Within DFT-PBEsol, tetragonal RbK2NbO4 (rubidium potassium niobium oxide) in I-42m is found to have an E_form of -2.2 eV/atom.
Within SG4, Ta4AlGa3B4 in Cm is found to have an E_form of -0.5 eV/atom.
TiMnIrSn in F-43m was studied in DFT-HSE06, where its theoretical min. direct gap equals 1.821 eV.
tetragonal HfZrMo2Ge2 (hafnium zirconium molybdenum germanide) in I4mm was studied in DFT-PBEsol, where its E_form equals -0.6 eV/atom.
Within PBEsol on HSE06 bands + spin-orbit coupling, tetragonal GaAl2BN4 in I-4 (under an applied pressure of 6 GPa) is found to have a one-third of the trace of the electron mobility tensor at 300 K of 571.9 cm2/V·s, a basal-plane electron mobility at 300 K of 641.9 cm2/V·s, a c-axis electron mobility μ_n (300 K) of 432.0 cm2/V·s, a directionally averaged hole mobility at 300 K of 81.34 cm2/V·s and a μ_h (⊥ c, 300 K) of 81.51 cm2/V·s.
Within rSCAN, trigonal SrSi2 (strontium silicide) in P-3m1 is found to have a density of states N(E) averaged over approximately E_F ± 0.4 eV of 0.195 states/eV per atom.
Within PET-MAD-S 1.6 (machine-learned potential), orthorhombic ordered Si0.5Ge0.125Sn0.375 in Cmm2 (biaxially strained by +3% in the (001) plane) (remark: without LO-TO splitting) is found to have a maximum zone-center phonon frequency (no LO-TO splitting) of 407 1/cm.
C54 TiSi2 in Fddd (+1.2% uniaxial strain along [100]) was studied in HSEsol, where its cell volume per atom equals 14 Å³ per atom. As measured, unstrained TiSi2 (Fddd) has a volume of 14.14 Å³/atom (diffraction).
Within DFT-r2SCAN, monoclinic Cd2Sn2S3Se in Cm (remark: without LO-TO splitting) is found to have a maximum zone-center phonon frequency (no LO-TO splitting) of 229 1/cm.
orthorhombic VRuO4 (vanadium ruthenium oxide) in Cmmm was studied in DFT-r2SCAN, where its density ρ equals 5.987 g/cm³, its average nearest-neighbour interatomic distance equals 1.902 Å, its a equals 6.522 Å, its cell length b equals 6.607 Å, its lattice parameter c equals 2.781 Å and its average distance from the V site to its 6 nearest neighbors equals 1.889 Å.
Within WC, orthorhombic Ge8SiC in Imm2 (biaxially strained by -3.6% in the (001) plane) is found to have a theoretical E_gap of 0.0 eV.
Within DFT-r2SCAN, trigonal MgCdSnS3 (magnesium cadmium tin sulfide) in P3m1 is found to have a hole effective mass (harmonic mean over directions) of 0.570 m_0.
monoclinic RbGeH2 in C2 was studied in DFT-r2SCAN, where its electron effective mass m* equals 0.43 m_0.
CrIr3 in Pm-3m (-0.75% biaxial strain in the (110) plane) was studied in DFT-r2SCAN (remark: without LO-TO splitting), where its maximum zone-center phonon frequency (no LO-TO splitting) equals 208 1/cm.
Within MACE-MPA-0 (machine-learned potential), orthorhombic CdHg2ZnTe4 (cadmium mercury zinc telluride) in Amm2 is found to have an E_form of -0.3 eV/atom.
rhombohedral Ga5Al2As4Sb3 in R3m (biaxially strained by -1.5% in the (10-10) plane) was studied in HISS, where its cell volume per atom equals 24 Å³ per atom.